At the r²SCAN level, β-MnO2 ((001)-plane biaxial strain: +2.4%) shows a maximum site-projected spin moment of 2.412 μ_B, a ΔE vs. the undeformed cell of 14.69 meV atom⁻¹ and a half-trace of the in-plane stress tensor (compression negative) of 10.31 GPa. As measured, unstrained MnO2 (P42/mnm) has an ordered moment of 2.34 μB (for Mn).
According to PBE+U, MgGd2Pt9 (R3m, rhombohedral) has a maximum site-projected spin moment of 6.890 μ_B.